First-principles data

## cubic HfPd6Sn (Fm-3m)
DFT (LDA) results
formation energy: -0.71 eV per atom

## monoclinic AsS2Sc3Se4 (Cm), under uniaxial strain of +0.75% in the [010] direction
rVV10 results
energy relative to the unstrained cell: 0.384 meV/atom
uniaxial stress, positive in tension: 0.699 GPa

## RbLi2Sb (R-3m)
WC results
volume: 29.4 Å³ per atom

## rhombohedral Ag2Br6CaPb (R3)
DFT-r2SCAN results
volume: 30.9 Å³ per atom

## monoclinic Ca2CdMg3Sb4 (Cm)
DFT-PBEsol results
remark: doubtful
mean electron effective mass: 0.28 electron masses

## monoclinic CsH5K2Tl2 (C2/m)
DFT-PBEsol results
remark: without LO-TO splitting
highest zone-center phonon frequency: 774 cm⁻¹

## SbTe3 (P4/mmm)
DFT-HSE06 results
theoretical band gap: 0.00 eV

## chalcopyrite CdGeP2 (I-42d)
DFT-HSE06 results
theoretical band gap: 1.67 eV
expt.: band gap = 1.7 eV (single crystal, absorption edge and electroreflectance)

## rhombohedral Cs3SbTe3 (R3m)
DFT-HSE06 results
mean electron effective mass: 0.49 electron masses

## tetragonal PTa (I4_1md)
DFT-PBEsol results
highest zone-centre vibration of the computed cell: 421.1 cm⁻¹

## orthorhombic Fe2IrRuSi4Sr2 (C222)
r2SCAN+rVV10 results
volume: 17.4 Å³ per atom

## Nb2CoAl8 (P4/mmm)
DFT-PBEsol results
formation energy: -0.33 eV per atom